Crystal  Symmetry  measured  Theory  Result
Sc2In2AlN5  Cm  -  PET-OMat-S+D3(BJ) (machine-learned potential)  shear modulus (Hill average) 118.8 GPa; Young's modulus (Hill average) 296.5 GPa; Poisson's ratio (Hill average) 0.248; longitudinal speed of sound in a polycrystal 7.591 km/s; transverse speed of sound in a polycrystal 4.392 km/s; elastic Debye temperature 648.0 K
rock-salt stannous telluride  Fm-3m  shear modulus 19.7 GPa (ultrasonic pulse echo), Young's modulus 51.2 GPa (ultrasonic pulse echo), C11 112.5 GPa (298 K), C12 2.1 GPa (298 K), C44 11.72 GPa (298 K), Poisson's ratio 0.267 (isotropic average of measured elastic constants)  r²SCAN  shear modulus (Hill average) 30.65 GPa; Young's modulus (Hill average) 74.63 GPa; elastic constant C11 126.6 GPa; elastic constant C12 2.71 GPa; elastic constant C44 18.34 GPa; Poisson's ratio (Hill average) 0.217
tetratantalum hafnium pentacarbide (HfTa4C5)  Immm  Ta0.8Hf0.2C (alloy, Fm-3m): Young's modulus 484 GPa (nanoindentation)  MACE-MPA-0 (machine-learned potential)  shear modulus (Hill average) 224.8 GPa; Young's modulus (Hill average) 558.8 GPa; Poisson's ratio (Hill average) 0.243; longitudinal speed of sound in a polycrystal 6.864 km/s; transverse speed of sound in a polycrystal 4.002 km/s; elastic Debye temperature 587.5 K
Al5InGa2N2As6  Pm  -  PET-MAD-S 1.6 (machine-learned potential)  shear modulus (Hill average) 48.42 GPa; Young's modulus (Hill average) 121.1 GPa; Poisson's ratio (Hill average) 0.250; longitudinal speed of sound in a polycrystal 5.632 km/s; transverse speed of sound in a polycrystal 3.250 km/s; elastic Debye temperature 398.3 K
Al4P3As  R3m  -  MACE-MPA-0 (machine-learned potential)  shear modulus (Hill average) 41.95 GPa; Young's modulus (Hill average) 109.5 GPa; elastic constant C11 159.7 GPa; elastic constant C12 65.31 GPa; elastic constant C13 55.06 GPa; elastic constant C33 172.3 GPa
Cd4ZnHgSe2Te4  P3m1  -  PET-OMAD-S (machine-learned potential)  shear modulus (Hill average) 14.47 GPa; Young's modulus (Hill average) 39.13 GPa; elastic constant C11 67.70 GPa; elastic constant C12 33.81 GPa; elastic constant C13 30.02 GPa; elastic constant C33 74.13 GPa
In3GaSe2S2  P3m1  -  MACE-MPA-0+D3(BJ) (machine-learned potential)  shear modulus (Hill average) 17.66 GPa; Young's modulus (Hill average) 44.57 GPa; elastic constant C11 76.06 GPa; elastic constant C12 30.81 GPa; elastic constant C13 9.86 GPa; elastic constant C33 44.81 GPa
CuAu-ordered InGaP2  P-4m2  -  PET-OMAD-S+D3(BJ) (machine-learned potential)  shear modulus (Hill average) 34.37 GPa; Young's modulus (Hill average) 89.71 GPa; elastic constant C11 130.2 GPa; elastic constant C12 37.37 GPa; elastic constant C13 61.25 GPa; elastic constant C33 110.6 GPa